NdPt3 (Pm-3m): theory against experiment

Volume
- experiment: 16.72 Å³/atom (diffraction)
- calculated, DFT (r2SCAN): 18.19 Å³/atom
- calculated, DFT-PBEsol: 17.28 Å³/atom
- calculated, PET-OMat-S (machine-learned potential): 18.48 Å³/atom
- calculated, DFT (LDA): 17.31 Å³/atom
- calculated, MACE-MPA-0 (machine-learned potential): 18.74 Å³/atom

Lattice constant a
- experiment: 4.059 Å (diffraction)
- calculated, DFT-PBEsol: 4.104 Å